Simulation summary

Crystal & Symmetry & System & Functional & Remark & Result & experimental value \\
\hline
MgGeAs2 & Pna21 & - & PET-MAD-S 1.6 (machine-learned potential) & - & lowest q = 0 optical phonon frequency ν$_{opt}$ (minus sign if imaginary) 56.47 cm-1 & - \\
GaAl2N3 & I-4m2 & -4.5% uniaxial strain along [001], other dimensions held & HSE06+BSE & - & refractive index at λ = 589 nm from the Bethe–Salpeter equation 2.280 & GaAl2N3 (alloy, P63mc): refractive index = 2.211 (film, along c, prism coupling at 632.8 nm) \\
HfZrCN & P-6m2, #187 & - & PET-MAD-S 1.6 (machine-learned potential) & without LO-TO splitting & highest optical phonon frequency at Γ 703 cm-1 & - \\
Zr$_2$VAl$_3$ & R-3m, #166 & -2.4% [0001] uniaxial strain & HSE12s & doubtful & volume per atom 18 Å3/atom & - \\